Calculated properties

* NiAs-type PdTe: r2SCAN+SOC cell volume per atom 21.8 A^3/atom [experiment: volume = 21.17 Å³/atom (diffraction)]